{"compound": "Hf8C2N3(110) surface", "space_group": "C2/m, no. 12", "system": "thickness t = 11.0 Å", "method": "HISS", "density of states N(E) averaged over approximately E_F ± 0.2 eV [states/eV per atom]": 0.442}
{"compound": "chalcopyrite magnesium silicon arsenide", "system": "Cu_Si defect, substitution level 1/10", "method": "HSE06 hybrid DFT", "theoretical maximum gap around the Fermi energy [eV]": 0.977, "theoretical HOMO-LUMO energy gap ΔE_HL [eV]": 0.000, "expt.": "undoped MgSiAs2 (I-42d): optical gap 1.83 eV (at an unstated temperature)"}
{"compound": "Mo3Co2N", "space_group": "P4_132, no. 213", "method": "r2SCAN meta-GGA", "a-axis lattice constant [angstrom]": 6.637, "expt.": "a = 6.665 Å (diffraction)"}
{"compound": "NiPtO3(11-20) surface", "space_group": "R-3, no. 148", "system": "thickness t = 10.3 Å", "method": "DFT (PBEsol)", "remark": "not the ground state", "maximum local spin moment [μ_B]": 1.221}